Simulation summary

[DFT (PBEsol)] BaPd₂P (I4₁/amd), Au-on-Pd substitution, site fraction 1/16: DOS near E_F (about ±0.4 eV) = 0.352 states/eV per atom
[DFT (PBEsol)] ScCu₂Si(001) (Cmcm), slab thickness = 6.3 Å: DOS near E_F (about ±0.2 eV) = 0.652 states/eV per atom
[PET-OMat-S (machine-learned potential)] RbK₂Ag₃Sb₂ (R3̄m), Zn-on-Ag substitution, site fraction 1/12: ΔE_sub = 0.33 eV
[DFT (PBEsol)] HfO2 (P42/nmc): mean atomic volume = 11.0 A^3/atom; vs observed: HfO2 (P21/c): volume 11.53 Å³/atom (diffraction)
[hybrid DFT (HSE06)] Ruddlesden-Popper Ba2SnO4 (I4/mmm), (100) surface, 4.2 Å film: ionization energy = 5.05 eV
[r2SCAN+SOC] TiV₂Ir(110) (Ama2), slab thickness = 9.8 Å (remark: doubtful: it includes the strain energy of another functional's geometry): E_surf = 3.06 J m-2
[r2SCAN+rVV10] In₃Ga₂As₂Sb₃(100) (I4̄m2), slab thickness = 4.4 Å: EA = 4.17 eV
[DFT (PBEsol)] Pd₂Ni(001) (I4/mmm), slab thickness = 21.8 Å: net magnetization = 0.51 μB per atom